First-principles data

According to PET-OMAD-S (machine-learned potential), Ti3ZnB4 in Pmmm (remark: without LO-TO splitting) has a highest-frequency Γ mode without LO–TO splitting of 883 cm-1. According to HSE, monoclinic Zn$_{3}$PCl$_{3}$ in Pm, #6 (remark: without LO-TO splitting) has a highest-frequency Γ mode without LO–TO splitting of 403 cm-1. According to PET-OMAD-S (machine-learned potential), rhombohedral Ga$_{5}$NAs$_{4}$ in R3m, #160 (remark: without LO-TO splitting) has a highest-frequency Γ mode without LO–TO splitting of 569 cm-1. In experiments on SiC (3-layer polytype, F-43m), the highest zone-centre phonon is 795 cm⁻¹ (Raman). At the GGA-PBEsol level, 33R-SiC in R3m (remark: without LO-TO splitting) shows a highest-frequency Γ mode without LO–TO splitting of 944 cm-1. At the MACE-MPA-0+D3(BJ) (machine-learned potential) level, tetragonal LiBiTi$_{2}$O$_{6}$ in P4mm, #99 (remark: without LO-TO splitting) shows a highest-frequency Γ mode without LO–TO splitting of 793 cm-1. At the r²SCAN level, Na3MoO3F3 in R3 (remark: without LO-TO splitting) shows a highest-frequency Γ mode without LO–TO splitting of 919 cm-1. At the DFT-LDA level, cubic Ir$_{3}$Rh in Pm-3m, #221 (remark: without LO-TO splitting) shows a highest-frequency Γ mode without LO–TO splitting of 219 cm-1. According to r²SCAN, rhombohedral Rb$_{3}$Al$_{2}$GaBi$_{3}$H$_{3}$ in R3, #146 (uniaxial strain ε = +2% along [1-100]) (remark: without LO-TO splitting) has a highest-frequency Γ mode without LO–TO splitting of 1614 cm-1. At the r2SCAN+D4 level, Ba2NF in R-3m (remark: without LO-TO splitting) shows a highest-frequency Γ mode without LO–TO splitting of 393 cm-1. At the r2SCAN+D3(BJ) level, tetragonal Na$_{2}$TlNbO$_{4}$ in I-42m, #121 (remark: without LO-TO splitting) shows a highest-frequency Γ mode without LO–TO splitting of 809 cm-1. According to N12, hexagonal MoAs in P-6m2, #187 (in the MoP lattice) (remark: without LO-TO splitting) has a highest-frequency Γ mode without LO–TO splitting of 383 cm-1. At the MACE-MPA-0 (machine-learned potential) level, Ba2Co3S5 in Cmmm (remark: not the ground state; doubtful: it relaxed to a cell whose proportions differ from the given one's by over 8%; without LO-TO splitting) shows a highest-frequency Γ mode without LO–TO splitting of 348 cm-1. According to SOGGA, monoclinic KRbLaYTe$_{4}$ in P2/m, #10 (-1.6% equibiaxial strain in (001)) (remark: without LO-TO splitting) has a highest-frequency Γ mode without LO–TO splitting of 171 cm-1. According to GGA-PBEsol, MgCuPdZn in F-43m (remark: without LO-TO splitting) has a highest-frequency Γ mode without LO–TO splitting of 291 cm-1. At the PET-OMat-S (machine-learned potential) level, orthorhombic BaMgAuGa$_{2}$ in Imm2, #44 (remark: without LO-TO splitting) shows a highest-frequency Γ mode without LO–TO splitting of 221 cm-1. At the GGA-PBEsol level, tetragonal InSn in P4/mmm, #123 (at 2 GPa) (remark: without LO-TO splitting) shows a highest-frequency Γ mode without LO–TO splitting of 107 cm-1.